DFT results

With DFT-LDA, we obtain for ordered Hf0.25Zr0.75S2 [P-4m2, #115] (remark: without LO-TO splitting) a highest-frequency Γ mode without LO–TO splitting of 377 1/cm.

With SCAN, we obtain for half-Heusler HfNiSi (uniaxial [001] strain of +2.25%) (remark: without LO-TO splitting) a highest-frequency Γ mode without LO–TO splitting of 312 1/cm.

With DFT (PBEsol), we obtain for W2CrAlN2 [P4mm] a volume of 11.1 Å3/atom.

Calculations on Si8CGe7 [C2, #5] ((001)-plane biaxial strain: +1.5%) with DFT (r2SCAN) yield an electron band mass of 0.29 m0.

Calculations on NaLiCl2 [P4/mmm] (-1.5% biaxial strain in the (001) plane) with DFT (PBE) (remark: doubtful) yield a lowest zone-center optical phonon frequency (negative if imaginary) of -71.44 1/cm.

Calculations on ordered InP0.375As0.625 [Amm2, #38] with GFN1-xTB (tight binding) yield a bulk modulus of 58 GPa.

Calculations on Ti3Ru8Al [R3m, #160] with DFT (PBEsol) yield a density of electronic states g(E) within roughly 0.4 eV on either side of the Fermi level of 1.108 states/eV per atom.

With DFT (PBEsol), we obtain for K3Ca2SbO6 [Fddd, #70] (remark: doubtful) a directional harmonic mean hole mass ⟨1/m_h*⟩⁻¹ of 2.634 m0.

With PBE+U, we obtain for SrCo3Mn4O12 [Im-3] a largest local spin magnetic moment μ_spin of 3.770 Bohr magnetons.

With PET-OMAD-S (machine-learned potential), we obtain for InBGe [P63/mmc, #194] a bulk modulus of 64 GPa.

Calculations on a sheet of TaSe2 (+1% biaxial strain in its plane) with DFT (PBEsol) yield a calculated band gap of 0.00 eV.

With PBE+D3(BJ), we obtain for ordered Hf0.2Ti0.8Se2 [P-3m1, #164] (uniaxial [1-100] strain of +0.75%) a volume of 21.3 Å3/atom.

Calculations on Zr5Te4 [I4/m, #87] with LAK yield a density of electronic states g(E) within roughly 0.2 eV on either side of the Fermi level of 0.567 states/eV per atom.

Calculations on ScPb2TaO6 [Amm2, #38] with SevenNet-l3i5 (machine-learned potential) yield a lowest zone-center optical phonon frequency (negative if imaginary) of 41.50 1/cm.

With WC, we obtain for a sheet of GeTe an E_vac − E_VBM of 4.09 eV.

Calculations on an isolated sheet of GeSc2Se2Te2 (+0.5% in-plane biaxial strain) with DFT (PBEsol) yield a density of electronic states g(E) within roughly 0.2 eV on either side of the Fermi level of 0.286 states/eV per atom.

Calculations on Ta4BC [P4/nbm, #125] with DFT (r2SCAN) yield a volumetric mass density of 15.63 g cm⁻³, a mean distance to the closest neighbouring atom of 2.439 angstrom, an a of 5.672 angstrom and a lattice parameter c of 4.932 angstrom.

Calculations on As3Se2S [P-3m1] with DFT (r2SCAN) yield a density of electronic states g(E) within roughly 0.2 eV on either side of the Fermi level of 0.523 states/eV per atom.

Calculations on InAlO3 [R3c] with SevenNet-0 (machine-learned potential) yield a lowest zone-center optical phonon frequency (negative if imaginary) of 138.3 1/cm.

Calculations on ScMn6Sn6 [P6/mmm, #191] with DFT (PBE) yield a volume of 17.4 Å3/atom.

Calculations on WTeO6 [R-3] with DFT (r2SCAN) (remark: doubtful: it includes the strain energy of another functional's geometry) yield an energy relative to the P4mm phase of -47.30 meV per atom.

With DFT (PBE), we obtain for KNaLi2Se2 [P4mm, #99] ((001)-plane biaxial strain: -1%) a lowest zone-center optical phonon frequency (negative if imaginary) of 76.97 1/cm, an average ε_∞ of 4.305, a mean long-wavelength refractive index of 2.075 and a birefringence n_∥ − n_⊥ relative to the optic axis of -0.027.

With DFT (PBEsol), we obtain for WTiO4 [Cmmm, #65] a longest Ti–neighbour distance in the first coordination sphere of 1.994 angstrom.

Calculations on ScP [Fm-3m] (on the lattice of ScAs) with SevenNet-0 (machine-learned potential) (remark: without LO-TO splitting) yield a highest-frequency Γ mode without LO–TO splitting of 206 1/cm.

Calculations on zinc telluride (ZnTe) ((001)-plane biaxial strain: +2.4%) with PET-OMat-S (machine-learned potential) yield a volume of 30.1 Å3/atom. As measured, unstrained ZnTe (F-43m) has a volume of 28.22 Å³/atom (diffraction).

With GW (G0W0@PBE), we obtain for ordered Si0.5Ge0.5 [Pmma, #51] (uniaxial [001] strain of -0.8%) a calculated band gap of 0.89 eV. Experimentally, Si0.5Ge0.5 (alloy, amorphous) has an optical gap of 1.45 eV (film, hydrogenated a-Si,Ge:H, about 50 at.% Ge, glow discharge, Tauc plot).

Calculations on CoPt2Ni3 [Cm, #8] with MACE-MPA-0 (machine-learned potential) yield a volume of 12.8 Å3/atom.

With MS2, we obtain for WCr3N4 [P-6m2, #187] (remark: doubtful) a calculated band gap of 0.00 eV.

Calculations on Sr3CuFe2O6 [P4/mmm, #123] with PET-OMat-S (machine-learned potential) yield an elastic tensor component C44 of 44.19 GPa, a Poisson's ratio from the Hill-averaged bulk and shear moduli of 0.245, a longitudinal sound speed in the polycrystalline material of 5.792 km/s, a polycrystalline transverse sound velocity of 3.365 km/s and a Debye temperature from elastic wave velocities of 460.5 K.

Calculations on a sheet of MoS2 with RPBE yield an average in-plane Young's modulus Y_2D of 119.1 N/m.

Calculations on Sr3YSi8 [R32] with SevenNet-0 (machine-learned potential) yield a formation energy from the elements of -0.39 eV atom⁻¹.

With GFN1-xTB (tight binding), we obtain for ordered Sn0.25Si0.75 [P3m1, #156] (uniaxial [1-100] strain of +1.2%) an E_strained − E_unstrained of 0.948 meV per atom and a uniaxial stress (tension positive) of 1.075 GPa.